Experimentally, undoped Ta2O5 (phase not stated) has a band gap of 4.2 eV (300 K). Calculations on Zn substituting for Ta in B-Ta2O5 (space group C2/c) (1 in 12) with r²SCAN+D3(BJ) yield a calculated largest spacing between adjacent energy levels near the Fermi level of 2.465 eV and a calculated HOMO-LUMO gap of 0.000 eV.
Calculations on a neutral Ca vacancy in Ba2SrCaO4 (space group P2/m) (32-atom cell) with DSH yield a calculated largest spacing between adjacent energy levels near the Fermi level of 2.419 eV, a calculated HOMO-LUMO gap of 0.577 eV, a total spin magnetic moment of the cell of 2 μ_B and a largest single-site spin moment (m_max) of 0.509 μ_B.
With r2SCAN meta-GGA, we obtain for a neutral Po vacancy defect in PoZn (space group F4̄3m) (32-atom cell) a calculated largest spacing between adjacent energy levels near the Fermi level of 0.683 eV and a calculated HOMO-LUMO gap of 0.683 eV.
With HSE06 hybrid DFT, we obtain for a neutral Ga vacancy (site 1 of 3) in Ga5N2As3 (space group C2) (30-atom cell) a calculated largest spacing between adjacent energy levels near the Fermi level of 1.129 eV and a calculated HOMO-LUMO gap of 0.000 eV.
With HSE06 hybrid DFT, we obtain for F₅InMg (space group C2/c) a calculated largest spacing between adjacent energy levels near the Fermi level of 7.038 eV and a calculated HOMO-LUMO gap of 7.038 eV.
With HSE06 hybrid DFT, we obtain for Te substituting for Br (4-fold site) in Na2FeBr4 (space group Cmmm) (1 in 16) (remark: doubtful: this method may have relaxed the cell to another structure than the given one) a calculated largest spacing between adjacent energy levels near the Fermi level of 1.807 eV, a calculated HOMO-LUMO gap of 1.807 eV and a largest single-site spin moment (m_max) of 3.847 μ_B.
With GW (G0W0 from r²SCAN), we obtain for Au₂KPSe₄ (space group I222) a calculated largest spacing between adjacent energy levels near the Fermi level of 2.019 eV and a calculated HOMO-LUMO gap of 2.019 eV.
Experimentally, undoped Bi0.5Na0.5TiO3 (rhombohedral perovskite, R3c) has a band gap of 3.07 eV (powder, UV-vis absorption). With PBEsol+U, we obtain for the neutral O self-interstitial in BiNaO₆Ti₂ (space group P4mm) (30-atom cell) a calculated largest spacing between adjacent energy levels near the Fermi level of 2.702 eV and a calculated HOMO-LUMO gap of 2.702 eV.
With r2SCAN meta-GGA, we obtain for a neutral Hg-on-Cd antisite (site 1 of 3) in MgCd3Hg4Te8 (space group Pmm2) (32-atom cell) a calculated largest spacing between adjacent energy levels near the Fermi level of 0.226 eV and a calculated HOMO-LUMO gap of 0.226 eV.
With HSE06 hybrid DFT, we obtain for P substituting for Se (7-fold site) in Rb2SrSn2Se4 (space group C2/m) (1 in 12) (remark: doubtful: the k-mesh, or the interpolation on it, may be too coarse) a calculated largest spacing between adjacent energy levels near the Fermi level of 0.921 eV.
Calculations on Al₂NP (space group Pmc2₁) with HSE06 hybrid DFT yield a calculated largest spacing between adjacent energy levels near the Fermi level of 1.336 eV and a calculated HOMO-LUMO gap of 1.336 eV.
With HSE06 hybrid DFT, we obtain for BaCu₄Se₃ (space group Cmcm) a calculated largest spacing between adjacent energy levels near the Fermi level of 0.690 eV and a calculated HOMO-LUMO gap of 0.690 eV.
Experimentally, undoped CSi (15R, R3m) has a band gap of 2.9 eV (indirect). Calculations on substitutional Mg on the Si site (site 4 of 5) in 15R-CSi (1 in 35) with HSE06 hybrid DFT yield a calculated largest spacing between adjacent energy levels near the Fermi level of 1.824 eV, a calculated HOMO-LUMO gap of 0.000 eV, a total spin magnetic moment of the cell of 2 μ_B and a largest single-site spin moment (m_max) of 0.296 μ_B.
With SCAN0, we obtain for BaLi₂SiTe₄ (space group I4̄2m) a calculated largest spacing between adjacent energy levels near the Fermi level of 2.265 eV and a calculated HOMO-LUMO gap of 2.265 eV.
With HSE06+D3(BJ), we obtain for a neutral As vacancy defect in AsB₂P (space group P4̄m2) (32-atom cell) (remark: doubtful: the run may have ended in a false, metastable or unconverged electronic or spin state) a calculated largest spacing between adjacent energy levels near the Fermi level of 1.003 eV, a total spin magnetic moment of the cell of 0.500 μ_B and a largest single-site spin moment (m_max) of 0.050 μ_B.
With r²SCAN0, we obtain for substitutional Hf on the vanadium site (site 3 of 3) in Ba₂O₉V₃ (space group P2₁) (1 in 6) (remark: doubtful) a calculated largest spacing between adjacent energy levels near the Fermi level of 4.744 eV.
Calculations on a neutral O vacancy defect (site 4 of 4) in gasparite-(La) (AsLaO₄) (24-atom cell) with DD-r²SCANH yield a calculated largest spacing between adjacent energy levels near the Fermi level of 6.514 eV and a calculated HOMO-LUMO gap of 6.514 eV.
Calculations on a neutral O vacancy defect (site 8 of 12) in O₁₂V₅ (space group P1) (34-atom cell) with HSE06 hybrid DFT yield a calculated largest spacing between adjacent energy levels near the Fermi level of 2.071 eV, a calculated HOMO-LUMO gap of 2.071 eV, a total spin magnetic moment of the cell of 4 μ_B and a largest single-site spin moment (m_max) of 0.798 μ_B.
Calculations on substitutional Cu on the Si site in thortveitite-type O₇Si₂Y₂ (1 in 6) with HSE06 hybrid DFT yield a calculated largest spacing between adjacent energy levels near the Fermi level of 4.130 eV, a calculated HOMO-LUMO gap of 1.996 eV, a total spin magnetic moment of the cell of 3 μ_B and a largest single-site spin moment (m_max) of 1.177 μ_B.
With HISS, we obtain for ZrPbO4 (space group C2/c) a calculated largest spacing between adjacent energy levels near the Fermi level of 4.199 eV and a calculated HOMO-LUMO gap of 4.199 eV.
Calculations on the neutral Rb self-interstitial in RbScTe₂ (space group P6₃/mmc) (32-atom cell) with HSE06 hybrid DFT yield a calculated largest spacing between adjacent energy levels near the Fermi level of 1.673 eV and a calculated HOMO-LUMO gap of 0.000 eV.
Calculations on Ge₂InO₇Sc (space group C2) with DD-RSH-CAM yield a calculated largest spacing between adjacent energy levels near the Fermi level of 6.521 eV and a calculated HOMO-LUMO gap of 6.521 eV.
With HSE06 hybrid DFT, we obtain for CaO₂Zn (space group Pnma) a calculated largest spacing between adjacent energy levels near the Fermi level of 3.765 eV and a calculated HOMO-LUMO gap of 3.765 eV.
Calculations on Al₂CaO₄ (space group P2₁/m) with HSE06 hybrid DFT yield a calculated largest spacing between adjacent energy levels near the Fermi level of 6.915 eV and a calculated HOMO-LUMO gap of 6.915 eV.